hexagonal CoCu (P6_3/mmc, hexagonal) | DFT-LDA | magnetic moment 0.7 μ_B/atom
Ti6AlSiC4 (P-6m2), +2% uniaxial strain along [1-100], other dimensions held | DFT (PBE) | DOS within ~0.4 eV of EF 0.328 states/eV per atom | energy difference ΔE with respect to the unstrained lattice 5.136 meV atom⁻¹ | uniaxial stress (tension positive) 6.725 GPa
Zr3MoSi4 (Pm) | DFT (PBE) | density ρ 5.949 g/cc | average nearest-neighbor distance 2.567 Å | unit cell dimension a 5.220 Å | cell parameter along the b axis 3.786 Å | length of lattice vector c 6.808 Å | conventional unit cell angle β 91.27 °
trigonal Y2Bi2NCl (P3m1, trigonal) | r2SCAN+D3(BJ) | formation energy from the elements -0.9 eV per atom
monoclinic Ag3AuV2O6 (Pc, monoclinic) | PBE+U | formation energy from the elements -1.3 eV per atom
orthorhombic SnO (Cmce, orthorhombic) | rev-vdW-DF2 | cell volume per atom 18 Å³/atom; vs experiment: SnO (P4/nmm): volume = 17.46 Å³/atom (diffraction)
cubic RbOs2C6 (Fd-3m, cubic), using the RbOs2O6 cell parameters | DFT (PBEsol) | average nearest-neighbor distance 2.041 Å | ⟨d⟩ from the C site to its 2 NNs 1.898 Å
tetragonal Sr2HfSnO6 (I4/m, tetragonal) | r2SCAN meta-GGA (remark: doubtful) | hole conductivity effective mass (directional harmonic mean) 2.279 m₀
monoclinic SnGeSTe (Cm, monoclinic), uniaxial [010] strain of -1% | PBE0@PBE | computed Eg 1.2 eV
hexagonal Ni6MoSi6 (P6/mmm, hexagonal) | MACE-MPA-0 (machine-learned potential) (remark: without LO-TO splitting) | highest Γ-point phonon frequency 447 cm^-1
monoclinic In2ScAlO6 (Cm, monoclinic), uniaxial [100] strain of -3% | DFT (PBE) | maximum distance from Al to its first-shell neighbors 2.316 Å | average transverse strain 1.342 %
rock-salt TiN (Fm-3m), +1.5% biaxial strain in the (001) plane | MEAM (force field) | lowest zone-center optical phonon frequency (negative if imaginary) 499.4 cm^-1